Calculated properties

## hexagonal NbAuLi<sub>2</sub>O<sub>4</sub> (space group P-6m2, no. 187)
MACE-MPA-0 (machine-learned potential) results
lowest zone-centre optic mode frequency (negative when imaginary): -43.43 1/cm

## lacunar spinel AlMo<sub>4</sub>S<sub>8</sub> (space group F-43m, no. 216)
MACE-MPA-0 (machine-learned potential) results
enthalpy of formation: -0.85 eV per atom

## monoclinic Nb<sub>2</sub>Ta<sub>2</sub>TiN<sub>5</sub> (space group C2/m, no. 12), ε<sub>biax</sub> = -0.5% in the (001) plane
DFT-PBE results
longest N–X distance (X = first-shell neighbor): 2.306 angstrom
strain perpendicular to the (001) plane: 0.375 %

## tetragonal MnKRbF<sub>4</sub> (space group I4mm, no. 107)
DFT-PBEsol results
atomic volume: 17.1 A^3/atom

## GeSi3O8 (space group C2)
DFT-PBEsol results
shortest Ge–neighbor distance in the first coordination shell: 1.741 angstrom
longest Ge–X distance (X = first-shell neighbor): 1.743 angstrom

## cinnabar-type mercury(II) selenide, in the HgS lattice
DFT-r2SCAN results
electron effective mass m*: 0.56 m0
measured: unstrained HgSe (F-43m): electron mass 0.03 m_e (density-of-states)

## fluorite zirconium(IV) oxide, pressurized to 3 GPa
PBE+SOC results
computed energy band gap: 3.34 eV
measured: ZrO2 (cubic fluorite, Fm-3m) at ambient pressure: band gap 5.8 eV (indirect)

## gallium monosulfide, isolated sheet
DFT-HSE06 results
electron affinity: 3.48 eV

## tetragonal Bi<sub>3</sub>Eu (space group P4/mmm, no. 123), ε<sub>biax</sub> = -0.75% in the (001) plane
WC results
computed energy band gap: 0.00 eV

## trigonal Zn<sub>6</sub>S<sub>5</sub>Te (space group P3m1, no. 156)
AM05 results
remark: doubtful: the gap is so narrow that the bands may be crossed or inverted
computed energy band gap: 0.14 eV

## orthorhombic ScCsSeTe (space group Fmmm, no. 69)
PET-OMAD-S (machine-learned potential) results
atomic volume: 35.4 A^3/atom

## Mg3ZnO4 (space group Pm-3m)
rigid-ion Morse (force field) results
Voigt–Reuss–Hill shear modulus: 103.5 GPa
Hill Young's modulus E<sub>H</sub>: 258.7 GPa
ΔE (vs. P3m1 phase): -127.1 meV atom⁻¹
ν<sub>VRH</sub>: 0.251
longitudinal acoustic velocity (polycrystalline average): 8.345 km s⁻¹
transverse acoustic velocity v<sub>T</sub> in polycrystalline form: 4.815 km s⁻¹

## orthorhombic ordered Ta<sub>0.5</sub>Nb<sub>0.5</sub>As<sub>0.5</sub>P<sub>0.5</sub> (space group Imm2, no. 44)
optB86b-vdW results
average DOS within approximately ±0.2 eV of the Fermi level: 0.174 states/eV per atom
Fermi velocity averaged over the Fermi surface: 3.205 10⁵ m/s

## SnWO5 (space group Pm)
DFT-PBE results
computed energy band gap: 0.33 eV

## hexagonal NbKSe<sub>2</sub> (space group P6<sub>3</sub>/mmc, no. 194), -3% (0001) biaxial strain, out-of-plane dimension fixed
HSE06@PBE results
computed energy band gap: 1.20 eV

## tetragonal HfSmSi (space group I4/mmm, no. 139), pressurized to 2 GPa
MACE-MPA-0 (machine-learned potential) results
atomic volume: 22.5 A^3/atom

## monoclinic AlGa<sub>3</sub>In<sub>2</sub>N<sub>6</sub> (space group Cm, no. 8), +3% (001) biaxial strain, out-of-plane dimension fixed
DFT-PBEsol results
mean nearest-neighbor separation: 1.994 angstrom
shortest Ga–neighbor distance in the first coordination shell: 1.953 angstrom
longest Ga–X distance (X = first-shell neighbor): 2.068 angstrom

## orthorhombic CoPtFeMn (space group Pmmm, no. 47), ε<sub>biax</sub> = -1% in the (100) plane
DFT-PBE results
net magnetic moment μ: 0.00 Bohr magnetons per atom

## tetragonal Cu<sub>2</sub>BaO<sub>2</sub> (space group I4<sub>1</sub>/amd, no. 141), ε<sub>biax</sub> = -1.5% in the (100) plane
DFT-r2SCAN results
c lattice constant: 9.908 angstrom
density: 6.058 g/cc
mean nearest-neighbor separation: 1.973 angstrom
shortest Ba–neighbor distance in the first coordination shell: 2.562 angstrom
longest Ba–X distance (X = first-shell neighbor): 2.909 angstrom
strain perpendicular to the (100) plane: 1.553 %
measured: unstrained Cu2BaO2 (I41/amd): a = 5.722, c = 10.064 Å (diffraction)

## Al2PAs (space group R3m)
DFT-PBEsol results
lowest zone-centre optic mode frequency (negative when imaginary): 85.32 1/cm

## tetragonal ordered CuIn<sub>0.5</sub>Al<sub>0.5</sub>S<sub>2</sub> (space group I-4, no. 82), ε<sub>biax</sub> = +2% in the (001) plane
PET-OMat-S (machine-learned potential) results
atomic volume: 20.4 A^3/atom

## tetragonal ordered PbHf<sub>0.5</sub>Ti<sub>0.5</sub>O<sub>3</sub> (space group P4mm, no. 99)
DFT-PBEsol results
enthalpy of formation: -2.52 eV per atom

## BeNi2O4 (space group Fd-3m)
DFT-r2SCAN results
net magnetic moment μ: 0.29 Bohr magnetons per atom

## alpha-stannous selenide
rev-vdW-DF2 results
longest Sn–X distance (X = first-shell neighbor): 2.833 angstrom

## rhombohedral NaAgBr<sub>2</sub> (space group R-3m, no. 166)
rSCAN results
remark: doubtful: it includes the strain energy of another functional's geometry
enthalpy of formation: -1.19 eV per atom

## rhombohedral strontium metagermanate (space group R32, no. 155)
DFT-r2SCAN results
enthalpy of formation: -2.14 eV per atom

## scheelite-type KO<sub>4</sub>I
DFT-PBEsol results
remark: doubtful
hole effective mass (harmonic mean over directions): 6.756 m0

## rhombohedral copper zirconate (space group R3, no. 146)
WC results
remark: not the ground state
average DOS within approximately ±0.2 eV of the Fermi level: 0.867 states/eV per atom
highest spin magnetic moment among all atomic sites: 0.507 μ_B

## KLiTa2O6 (space group R3)
DFT-r2SCAN results
enthalpy of formation: -2.88 eV per atom

## wurtzite indium monophosphide, pressurized to 3 GPa
PBE+D3 results
atomic volume: 24.8 A^3/atom
measured: InP (F-43m) at ambient pressure: volume 25.41 Å³/atom (diffraction)

## monoclinic Ni<sub>4</sub>PtCoFe<sub>4</sub> (space group Pm, no. 6), ε<sub>biax</sub> = +3% in the (001) plane
DFT-PBE results
unit cell dimension a: 4.533 angstrom
length of lattice vector b: 2.656 angstrom
c lattice constant: 10.32 angstrom
density: 9.604 g/cc
mean nearest-neighbor separation: 2.517 angstrom
shortest Ni–neighbor distance in the first coordination shell: 2.491 angstrom

## InBSb2 (space group P-4m2), +3% biaxial strain in the (100) plane
DFT-PBEsol results
atomic volume: 25.9 A^3/atom